DFT results

Calculations on trigonal Ge₅Si (No. 156) (+1.6% uniaxial strain along [0001]) with DFT-PBEsol yield an atomic volume of 22.5 Å³/atom.
With DFT-PBEsol, we obtain for Zr3Ga (Pm-3n) an incompressibility of 110 GPa.
Calculations on tetragonal BaIr₂P₂ (No. 139) with DFT-r2SCAN yield a basal-plane resistivity due to electron-phonon scattering at 300 K of 37.28 micro-ohm cm, a phonon contribution to the c-axis resistivity at 300 K of 41.21 micro-ohm cm, an electron-phonon coupling strength λ of 0.602 and an electronic mean free path at T = 300 K of 4.216 nm.
Calculations on orthorhombic SrScAgSe₃ (No. 63) with DFT-PBEsol (remark: doubtful) yield a total (electronic + ionic) dielectric constant of 26.2.
Calculations on orthorhombic ordered Ge₀.₅Si₂.₅C (No. 25) (+1.2% uniaxial strain along [100]) with DFT-r2SCAN yield a cell parameter a of 3.462 angstrom, a unit-cell parameter b of 3.513 angstrom, a unit-cell parameter c of 9.854 angstrom, a calculated density of 3.284 g cm⁻³, a nearest-neighbor distance averaged over all atoms of 2.102 angstrom and a shortest center-to-vertex distance in the Si coordination polyhedron of 1.977 angstrom.
Calculations on CaAl2Te4 (P4/nbm) with DFT-r2SCAN yield a cell parameter a of 8.160 angstrom, a unit-cell parameter c of 6.733 angstrom, a calculated density of 4.478 g cm⁻³ and a nearest-neighbor distance averaged over all atoms of 2.741 angstrom.
With DFT-PBEsol, we obtain for rhombohedral lithium hydride (No. 160) (-1.5% biaxial strain in the (0001) plane) a softest optical mode frequency at q = 0 (negative if unstable) of 225.8 cm^-1, an average ε∞ of 4.409, a polarization-averaged long-wavelength refractive index of 2.100 and a birefringence Δn (ne − no) of 0.037. As measured, unstrained LiH (Fm-3m) has an electronic permittivity of 3.6 (table mostly at 300 K) and a refractive index of 1.9 (prism indices at 436-589 nm extrapolated to infinite wavelength).
With GW (G₀W₀@r2SCAN), we obtain for MgCdZnO3 (R3m) a computed band gap Eg of 1.98 eV.
With DFT-PBEsol, we obtain for MgZnHgO3 (P2/m) (-2% uniaxial strain along [001]) (remark: doubtful) a total (electronic + ionic) dielectric constant of 14.9.
With vdW-DF3-opt2, we obtain for tetragonal Sr₂MgBN₃ (No. 123) (remark: without LO-TO splitting) a top zone-centre optical mode of 1719 cm^-1.
Calculations on monoclinic ordered Sn₀.₂Ge₀.₄Si₀.₄ (No. 8) with HISS yield an atomic volume of 23.4 Å³/atom.
Calculations on rhombohedral Hf₂ZnN (No. 166) (+2.4% biaxial strain in the (0001) plane) with DFT-r2SCAN yield an out-of-plane strain ε⊥ for the (0001) orientation of -1.822 %.
Calculations on monoclinic Y₄In₂O₉ (No. 8) with DFT (LDA) (remark: doubtful: it includes the strain energy of another functional's geometry) yield an excess enthalpy over a mechanical mixture of C2/m Y₂O₃ and C2/m In₂O₃ of 32.94 meV per atom.
Calculations on tetragonal MgScTi₂N (No. 123) with DFT-PBEsol yield an incompressibility of 130 GPa.
With DFT-PBEsol, we obtain for rhombohedral sodium hydride (No. 160) a computed minimum vertical band gap of 3.367 eV.
With DFT-PBEsol, we obtain for tetragonal TiZrV₂Si₂ (No. 107) a softest optical mode frequency at q = 0 (negative if unstable) of 160.3 cm^-1.